Relaxed structures from a DFT study of Ru on Ti's site in Pb2ZrTiO6 (R3m)

They can include metastable forms and reference structures, such as a clean host or a free molecule. Learned potentials proposed many of the starting structures, and made any amorphous part.

A periodic cell (O36Pb12RuTi5Zr6, charge +4), relaxed in DD-RSH-CAM with forces of up to 0.35 eV/Å left:
60
Lattice="5.7339 -6.621 -4.7477 -2.867 8.2762 -4.7477 5.7339 6.621 4.7477" pbc="T T T"
O 4.164 2.471 -7.624
Ru 2.858 1.757 -6.483
O 4.237 0.91 -5.367
O 2.877 3.24 -5.356
O 5.698 -1.641 -5.331
O 4.3 5.727 -5.325
O 7.112 5.731 -5.271
O 1.39 5.812 -5.3
Pb 5.838 3.439 -4.681
Zr 2.847 4.89 -3.949
Zr 5.801 -0.036 -3.837
Zr 8.596 5.06 -3.834
O 4.169 -0.848 -2.881
O 5.671 1.752 -2.917
O 7.117 4.027 -2.867
O 4.418 4.138 -2.899
O 1.286 4.166 -2.875
O 2.909 6.642 -2.901
O 1.516 8.982 -2.856
O 4.218 9.035 -2.878
O 7.177 -0.973 -2.824
O 8.615 6.785 -2.84
O 7.258 9.076 -2.806
Pb 5.938 -3.183 -2.517
Pb 0.318 6.471 -2.463
Pb 5.363 6.547 -2.467
Pb 2.871 1.536 -2.427
Pb 8.593 1.856 -2.426
Ti 2.908 -1.695 -1.492
Ti -0.008 3.291 -1.481
Ti 5.719 3.304 -1.477
Ti 2.836 8.33 -1.462
Ti 8.632 -1.637 -1.442
O 2.737 -0.006 -0.585
O 1.37 2.472 -0.567
O 4.275 2.475 -0.573
O 7.13 2.479 -0.563
O 10.007 2.482 -0.582
O 5.683 4.964 -0.588
O 1.446 7.413 -0.573
O 4.298 7.456 -0.59
O 7.261 7.498 -0.587
O 4.268 12.43 -0.568
O 8.531 -0.059 -0.5
O 2.857 9.911 -0.544
Pb 0.202 0.01 -0.25
Pb 5.842 -0.005 -0.021
Pb 2.844 4.845 -0.002
Pb 5.589 9.931 0.031
Pb 8.561 4.926 0.084
Zr 2.96 1.627 0.875
Zr 8.609 1.637 0.867
Zr 5.604 6.566 0.916
O 5.739 8.355 1.849
O 4.329 10.651 1.842
O 2.796 3.359 1.853
O 8.517 3.415 1.856
O 4.173 5.698 1.945
O 7.164 5.743 1.868
Pb 5.838 3.322 2.334

A periodic cell (O36Pb12RuTi5Zr6, charge -4), relaxed in DD-RSH-CAM with forces of up to 0.19 eV/Å left:
60
Lattice="5.7339 -6.621 -4.7477 -2.867 8.2762 -4.7477 5.7339 6.621 4.7477" pbc="T T T"
Pb 2.851 1.643 -9.391
O 4.269 2.529 -7.813
Pb 2.889 4.412 -7.171
O 4.917 1.106 -5.384
O 7.112 5.752 -5.387
Ru 2.977 1.269 -5.257
O 4.296 5.758 -5.278
O 5.557 -1.659 -5.249
O 2.693 3.39 -5.174
O 1.379 5.789 -5.196
Pb 2.915 -1.534 -4.692
Pb 0.173 3.253 -4.749
Pb 5.756 3.333 -4.743
Pb 2.844 8.269 -4.717
Zr 5.751 -0.019 -3.852
Zr 8.654 4.882 -3.939
Zr 2.866 4.976 -3.796
O 7.118 9.079 -3.068
O 8.438 6.61 -3.02
O 7.281 -0.936 -2.907
O 7.092 4.025 -2.922
O 2.859 6.764 -2.876
O 1.38 8.974 -2.9
O 4.164 9.085 -2.917
O 4.208 -0.834 -2.761
O 5.687 1.721 -2.843
O 1.307 4.12 -2.804
O 4.352 4.052 -2.803
Pb 3.023 1.487 -2.637
Pb 6.091 6.893 -2.562
Pb -0.044 7.059 -2.606
Pb 8.724 1.768 -2.421
Ti 8.497 -1.672 -1.49
Ti 0.006 3.403 -1.462
Ti 5.766 3.403 -1.494
Ti 2.905 8.195 -1.462
Ti 2.902 -1.726 -1.423
O 7.215 2.488 -0.675
O 8.518 -0.06 -0.601
O 10.014 2.439 -0.615
O 5.872 4.986 -0.566
O 6.735 7.644 -0.597
O 2.726 9.893 -0.636
O 4.287 12.337 -0.571
O 1.615 7.284 -0.512
O 4.213 7.452 -0.492
O 2.853 -0.151 -0.436
O 4.542 2.561 -0.386
O 1.327 2.665 -0.441
Pb 2.866 5.117 0.002
Zr 2.888 1.763 0.633
Zr 8.495 1.773 0.814
Zr 5.755 6.62 0.92
O 4.208 5.718 1.833
O 2.921 3.368 1.866
O 8.653 3.385 1.947
O 7.241 5.711 1.916
O 5.749 8.365 1.9
O 4.288 10.603 1.908
Pb 5.528 3.332 2.319
